Simulation summary

compound  symmetry  system  expt.  method  remark  result
rock-salt CrN  -  -  -  PBE+U  -  theoretical minimum direct band gap 0.88 eV
ZnTe  F-43m  -  static permittivity 9.86 (zincblende, low frequency)  r2SCAN  -  static dielectric constant κ 10.5
double perovskite WMgBa$_2$O$_6$  Fm$\bar{3}$m, #225  r²SCAN-relaxed geometry  -  B3LYP  -  theoretical band gap 4.70 eV
BaGd2CuO5  Pnma  -  -  HSE06  -  theoretical band gap 3.63 eV
Mn5Si3-type Zr$_5$Si$_3$  -  -  formation enthalpy -576.1 kJ/mol (hexagonal)  revTPSS  -  formation enthalpy -0.93 eV atom⁻¹
MoPt  Pmma  -  -  HSEsol  -  formation enthalpy -0.38 eV atom⁻¹
CsCl-type CuY  -  -  a = 3.476 Å (CsCl type, 298 K)  rVV10  -  unit cell dimension a 3.490 Å
tetragonal NH$_6$AsO$_4$  I$\bar{4}$2d, #122  -  -  r2SCAN+rVV10  -  cohesive energy 3.73 eV atom⁻¹
CdTe  -  after r2SCAN+rVV10 structural relaxation  band gap 1.5 eV (bulk)  G0W0 from r2SCAN, plus r2SCAN's shift by spin-orbit coupling  -  theoretical band gap 1.54 eV
GdRh  Pm-3m  -  formation enthalpy -0.75 eV per atom (give or take 0.022, by direct synthesis calorimetry)  HSE06+D3  -  formation enthalpy -0.95 eV atom⁻¹
orthorhombic Sn$_2$BaS$_5$  Pccn, #56  after r2SCAN+rVV10 structural relaxation  -  DD-RSH-CAM with spin-orbit coupling  -  theoretical minimum direct band gap 2.96 eV
cubic LaB$_6$  Pm$\bar{3}$m, #221  -  bulk modulus 173 GPa (CaB6 type)  optB88-vdW  -  incompressibility 175 GPa
hexagonal WC  P$\bar{6}$m2, #187  -  bulk modulus 384 GPa (WC-type (Bh), given as compressive modulus)  RPBE  -  incompressibility 374 GPa
NaCl  -  -  NaCl (Fm-3m): highest zone-centre phonon 164 cm⁻¹ (film, far-infrared transmission)  r2SCAN0  without LO-TO splitting  highest-frequency Γ mode without LO–TO splitting 173 cm⁻¹
rhodochrosite (manganese carbonate)  -  -  a = 4.777, c = 15.664 Å (calcite type (rhodochrosite), 299 K, X-ray diffraction)  PBE+U  -  unit cell dimension a 4.847 Å; unit-cell parameter c 15.974 Å
karrooite (Ti$_2$MgO$_5$)  Cmcm, #63  -  -  optB88-vdW  -  elastic constant C$_{33}$ 251 GPa; elastic constant C$_{44}$ 76.3 GPa; elastic constant C$_{66}$ 51.9 GPa